Formula & Space group & Theory & Volume per atom [A^3/atom] & experimental value \\
\hline
Ba$_2$SrIr & Immm, no. 71 & r2SCAN & 46.8 & - \\
Ta$_2$ZnGa$_2$Al$_3$ & P$\bar{4}$m2, no. 115 & r2SCAN & 15.4 & - \\
Fe$_8$Al & R$\bar{3}$, no. 148 & r2SCAN & 11.9 & - \\
Sm$_4$HgS$_2$ & Cmcm, no. 63 & r2SCAN+rVV10 & 26.3 & - \\
La2MnTiO6 & P21/c & r2SCAN+U & 12.8 & - \\
Mg$_2$NCl (magnesium nitride chloride) & R$\bar{3}$m, no. 166 & r2SCAN & 13.9 & - \\
Cs2MoS4 & Pnma & r2SCAN+rVV10 & 32.7 & volume 33.24 Å³/atom (diffraction) \\
Ba$_2$NiZn & R3m, no. 160 & r2SCAN+rVV10 & 34.6 & - \\